{"compound": "CTe2", "space_group": "No. 136", "system": "external pressure of 1 GPa", "method": "HSE06+D3", "calculated E_g (direct) [eV]": 1.969}
{"compound": "pyrochlore La2Zr2O7", "system": "under biaxial strain of +2% in the (001) plane", "method": "DFT (PBEsol)", "calculated E_g [eV]": 3.7}
{"compound": "NaNCO", "space_group": "No. 8", "method": "r2SCAN+rVV10", "CBM effective mass [m_0]": 0.64}
{"compound": "C10H6Al2F4N4", "space_group": "No. 12", "method": "SCAN0", "calculated E_g (direct) [eV]": 5.813}
{"compound": "C2N4O4S3", "space_group": "C2/c", "system": "at 4.5 GPa", "method": "MACE-MPA-0+D3(BJ) (machine-learned potential)", "cell volume per atom [Å^3/atom]": 13, "observed": "C2N4O4S3 (C2/c) at ambient pressure: volume = 15.61 Å³/atom (293 K, diffraction)"}
{"compound": "Au2GeSe3", "space_group": "No. 9", "method": "HSE06 hybrid DFT", "calculated E_g (direct) [eV]": 1.678}
{"compound": "Al8As7Sb", "space_group": "No. 146", "method": "DFT-LDA", "absorption edge at α = 10 μm⁻¹ [eV]": 1.671, "R at 589 nm [%]": 45.79, "refractive index at 589 nm": 4.828, "optical extinction coefficient at a wavelength of 589 nm": 1.288, "refractive index at 193 nm": 0.964, "optical extinction coefficient at a wavelength of 193 nm": 2.657}
{"compound": "C32H22Br2O2", "space_group": "P-1", "system": "at 2 GPa", "method": "TASK", "remark": "doubtful", "directional harmonic mean hole mass ⟨1/m_h*⟩⁻¹ [m_0]": 1.145}
{"compound": "K3SeO4F", "space_group": "No. 215", "method": "HSE06+BSE", "exciton binding energy (lowest direct state) [eV]": 2.886, "energy of the lowest optically active exciton [eV]": 4.898, "n_BSE(589 nm)": 1.599}
{"compound": "Li4HF3", "space_group": "No. 221", "method": "WC", "calculated E_g [eV]": 6.8}
{"compound": "ScI3", "space_group": "No. 176", "method": "DFT (PBEsol)", "cell volume per atom [Å^3/atom]": 41}
{"compound": "LiAg2PCl6", "space_group": "No. 146", "system": "under biaxial strain of -1% in the (0001) plane", "method": "r2SCAN+D3(BJ)", "strain energy [meV per atom]": 0.413, "⟨σ_∥⟩ (tension positive) [GPa]": -0.170}
{"compound": "V4CrRu3", "space_group": "No. 123", "method": "PET-OMat-S (machine-learned potential)", "cell volume per atom [Å^3/atom]": 13}
{"compound": "CaAgAuSiTe3Se", "space_group": "No. 1", "method": "HSE06 hybrid DFT", "calculated E_g [eV]": 1.7}
{"compound": "MgPb3S4", "space_group": "No. 166", "method": "SevenNet-l3i5 (machine-learned potential)", "C44 [GPa]": 37.56, "Poisson's ratio from the Hill-averaged bulk and shear moduli": 0.306, "longitudinal wave speed c_L in a polycrystal [km s⁻¹]": 3.787, "transverse elastic wave velocity in the polycrystal [km s⁻¹]": 2.002, "θ_D^el [K]": 228.7}
{"compound": "TaVO5", "space_group": "Pmc21", "method": "DFT (PBEsol)", "CBM effective mass [m_0]": 1.67}